At the GGA-PBEsol level, Cr3PtN [Pm-3m] (+3.6% biaxial strain in the (111) plane, other dimensions held) shows a calculated bandgap of 0.00 eV.
According to GGA-PBE, orthorhombic Al₂GeO₅ [#62] has a calculated bandgap of 3.57 eV.
According to DFT-LDA, orthorhombic Pb₂SnS₂Te [#71] (-4.5% biaxial strain in the (001) plane, other dimensions held) has a calculated bandgap of 0.00 eV.
At the GW (G0W0@LDA) level, CuAu-ordered AlGaAs₂ [#115] (+1.5% biaxial strain in the (110) plane) shows a calculated bandgap of 1.05 eV.
According to GW (G0W0@PBE), orthorhombic Sc₂InGaN₄ [#65] has a calculated bandgap of 0.76 eV.
Measurements on unstrained PbSnO3 (Fd-3m) find a band gap of 2.8 eV (powder, UV-vis diffuse reflectance). At the BLYP level, cubic lead metastannate [#221] (on the lattice of PbTiO3) shows a calculated bandgap of 1.66 eV.
At the HSE06@PBE level, monoclinic zinc tungstate [#13] (+0.75% uniaxial strain along [100]) shows a calculated bandgap of 4.77 eV.
At the BLYP level, alpha-VSO₅ (no spin) shows a calculated bandgap of 0.00 eV.
At the HSE06@PBE level, cubic Al₄PAs₃ [#215] (+1% uniaxial strain along [001]) shows a calculated bandgap of 1.96 eV.
In experiments on SnS2 (P63mc), the band gap is 2.22 eV (4-layer polytype, optical absorption). At the GLLB-SC level, 4H-SnS2 [P63mc] shows a calculated bandgap of 2.12 eV.
At the mBJ level, orthorhombic As₂SiO₅ [#36] shows a calculated bandgap of 4.54 eV.
At the r²SCAN level, orthorhombic Ti₄CoAl₇ [#47] (remark: not the ground state) shows a calculated bandgap of 0.00 eV.
Experimentally, TlBiS2 (R-3m) at ambient pressure has a band gap of 0.4 eV. According to PBE0@PBE, rhombohedral thallium bismuth sulfide [#166] (at 1 GPa) has a calculated bandgap of 1.30 eV.
Measurements on unstrained SiO2 (quartz, P3121) find a band gap of 9.0 eV (approximate). At the r²SCAN level, orthorhombic tridymite (silica) [#20] (+2% biaxial strain in the (001) plane, other dimensions held) shows a calculated bandgap of 6.25 eV.
According to revTPSS, orthorhombic BaCaTi₂O₆ [#38] has a calculated bandgap of 2.06 eV.
At the r²SCAN+D3(BJ) level, orthorhombic Li₂HOCl [#62] (-1.2% biaxial strain in the (001) plane) shows a calculated bandgap of 5.84 eV.